1. monoclinic In$_3$Ga$_4$SbAs$_6$ (Cm): DFT-PBEsol volume 25.8 Å³ per atom
2. trigonal Ag$_2$CuAu$_3$ (P3m1): PET-MAD-S 1.6 (machine-learned potential) volume 16.7 Å³ per atom
3. tetragonal Ni$_2$InSn$_3$ (P4$_2$/mcm): PET-OMat-S (machine-learned potential) volume 20.4 Å³ per atom
4. Ti4Ni2Si3Ge (Amm2): N12 volume 13.8 Å³ per atom
5. tetragonal Zn$_5$In$_2$O$_8$ (I$\bar{4}$m2): DFT-PBEsol volume 13.4 Å³ per atom
6. rock-salt tin arsenide (Fm$\bar{3}$m): DFT-r2SCAN volume 23.7 Å³ per atom
7. tetragonal BaAgPb$_6$ (P4/mmm): BEEF-vdW volume 36.0 Å³ per atom
8. orthorhombic iridium monoboride (IrB) (Cmcm), -1.5% equibiaxial strain in (010): DFT-PBEsol volume 10.9 Å³ per atom
9. hexagonal Zr$_4$N$_2$SbS (P$\bar{6}$m2): TM volume 16.0 Å³ per atom
10. CdIn2SiO6 (R3), R3 order with 62% unlike pairs: DFT-r2SCAN volume 11.2 Å³ per atom
11. YLiO2 (P63/mmc): DFT (LDA) volume 14.4 Å³ per atom [experiment: YLiO2 (P21/c): volume 12.87 Å³/atom (diffraction)]
12. Ni3Al (I4/mmm): DFT-r2SCAN volume 11.0 Å³ per atom